First-principles data

Within PBE+D3(BJ), the (11-20) surface of PbSb2O6-type CaSb2O6 [P-31m] (10.6 Å film) is found to have an ionization potential of 6.93 eV.
The (100) face of ordered Si₀.₅Sn₀.₅ [No. 44] (6.3 Å slab, dangling bonds saturated with H) was studied in DFT-r2SCAN, where its ionization potential equals 4.80 eV.
Within DFT-HSE06, a sheet of alpha-GeSe [No. 62] (3L) is found to have an ionization potential of 4.85 eV. As measured, GeSe (orthorhombic (GeS-type, Pnma)) has an ionisation energy of 5.47 eV (photoemission).
A sheet of PdSeO₃ [No. 11] (2L) was studied in DFT (LDA), where its ionization potential equals 5.42 eV.
Within DFT-PBEsol, the (010) face of alpha-HAlO₂ (thickness t = 7.1 Å) is found to have an ionization potential of 6.54 eV.
A sheet of InTe [P63/mmc] (2 layers) was studied in PBE+D3(BJ), where its ionization potential equals 5.05 eV.
A (10-10) film of AlAs (~14 Å thick) was studied in DFT-PBEsol, where its ionization potential equals 5.36 eV.
Within PBE+D3(BJ), the (100) surface of SnGeO4 [P-421m] (9.2 Å film) is found to have an ionization potential of 7.95 eV.